Computed values

rigid-ion Morse (force field) predicts that Ba3 O9 Ti1 Zr2 (space group P-3m1, trigonal) has an average volume per atom of 14.1 Å3/atom.
r²SCAN+D3(BJ) gives α-CaF₂ (uniaxial strain ε = +3% along [001]) an average volume per atom of 13.5 Å3/atom. Measurements on unstrained CaF2 (Fm-3m) find a volume of 13.58 Å³/atom (diffraction).
PBEsol predicts that B2 Co1 Fe2 Mn1 (space group Cm, monoclinic) has an average volume per atom of 8.5 Å3/atom.
PBE+D3(BJ) gives Cd2 O4 Sn1 Zn1 (space group Pm, monoclinic) (+1.2% (001) biaxial strain) an average volume per atom of 15.2 Å3/atom.
SevenNet-l3i5 (machine-learned potential) predicts that Sr3SnTi2O9 (space group P4/mmm) has an average volume per atom of 12.8 Å3/atom.
GFN1-xTB (tight binding) gives In5P4As (space group R3m) an average volume per atom of 26.9 Å3/atom.
PBE gives Bi2 Pb1 Te4 (space group I-4m2, tetragonal) (P = 1.5 GPa) an average volume per atom of 35.7 Å3/atom.
GFN1-xTB (tight binding) gives Sn6S (space group P-31c) (-0.5% biaxial strain in the (0001) plane) an average volume per atom of 19.8 Å3/atom.